Simulation summary

Cs2CuCl4 (space group No. 62) / HSE06+D3 / volume per atom 31.6 Å³/atom; vs observed: volume = 32.85 Å³/atom (diffraction)
kamiokite (Fe2Mo3O8) / DFT (PBEsol) / volume per atom 10.8 Å³/atom; vs observed: volume = 11.16 Å³/atom (diffraction)
scheelite-type PbWO4 (space group No. 88) / r2SCAN, at 300 K with vibrations / volume per atom 15.3 Å³/atom; vs observed: volume = 14.87 Å³/atom (1 K, diffraction)
rutile MnF2 (space group P42/mnm) / PBEsol, at 300 K with vibrations, on the crystal relaxed again in that / volume per atom 13.0 Å³/atom; vs observed: volume = 13.10 Å³/atom (diffraction)
EuCdGeSe4 (space group No. 40) / r2SCAN0 / volume per atom 27.8 Å³/atom
PrPt (space group No. 62) / vdW-DF2 / volume per atom 27.2 Å³/atom
C14 TiMn2 / DFT (r2SCAN) / volume per atom 14.2 Å³/atom; vs observed: volume = 13.27 Å³/atom (diffraction)
cubic perovskite LiBaF3 / revPBE+D3 / volume per atom 13.0 Å³/atom